Computed values

PBE predicts that tetragonal scandium nickel telluride Sc₄NiTe₂ [I4/mcm] has a ΔHf of -0.79 eV per atom. spin-polarised G0W0 from r2SCAN (with PBE+U's spin-orbit coupling added) predicts that orthorhombic CrO (chromium monoxide) [Cmcm] (start: r²SCAN) has a G0W0 quasiparticle band gap including spin-orbit coupling (r2SCAN starting point) of 2.53 eV, a splitting between majority- and minority-spin CBMs in r²SCAN-based G0W0 with spin-orbit interaction of 0.00 eV and an E(lowest empty d) − E_CBM (G₀W₀/r²SCAN + SOC) of 0.00 eV. HSE06 predicts that tetragonal cesium thallium tantalum sulfide CsTl₂TaS₄ [P4̄2₁c] has a calculated band gap of 3.18 eV. r2SCAN+rVV10 predicts that tetragonal rubidium magnesium bromide Rb₂MgBr₄ [I4/mmm] has a crystal density of 3.66 g/cm3, an energy relative to the most stable decomposition products of 4 meV per atom and an E_coh of 3.23 eV per atom. PBE predicts that LiBe2AlS4 [Pc] has a cell volume per atom of 17.0 Å^3/atom. r²SCAN predicts that PaAl4 [Imma] has a shear elastic modulus of 59 GPa and a Young's modulus E of 148 GPa. r²SCAN predicts that tetragonal barium zinc arsenide BaZnAs [I4̄m2] has a total magnetic moment per atom of 0.00 μB per atom. PBE predicts that hexagonal titanium tantalum aluminum boride TiTaAlB₆ [P6̄m2] has a bulk elastic modulus of 253 GPa. HSE06 predicts that BiGaO3 [R-3] has a calculated band gap of 4.33 eV. r2SCAN+rVV10 predicts that trigonal calcium magnesium zinc phosphide CaMg₄ZnP₄ [P3m1] has a calculated band gap of 1.31 eV. HSE06 gives trigonal hafnium titanium sulfide HfTi₂S₆ [P3̄1m] a calculated min. direct gap of 1.61 eV. HSE06 predicts that orthorhombic TlHgSbTe₃ [Cmc2₁] has a calculated min. direct gap of 0.95 eV. r2SCAN+rVV10 gives tetragonal lithium vanadium sulfide Li₃VS₄ [I4̄2m] a total magnetic moment per atom of 0.00 μB per atom. r²SCAN predicts that rhombohedral Ba₂EuSbO₆ [R3̄] has a crystal density of 6.95 g/cm3, an energy relative to the most stable decomposition products of -109 meV per atom and an E_coh of 5.33 eV per atom. Experiment gives Ba2EuSbO6 (Fm-3m) a density of 6.996 g/cm³. r2SCAN+D4 gives orthorhombic C₅H₃NI₂ [Fmm2] a crystal density of 3.07 g/cm3 and an energy relative to the most stable decomposition products of 355 meV per atom. r²SCAN predicts that monoclinic BaCl₂·2H₂O [C2/c] has a ΔHf of -1.69 eV per atom. Measurements on BaH4(ClO)2 (P21/c) find a formation enthalpy of -1460 kJ/mol (table of standard values taken from Lange's Handbook).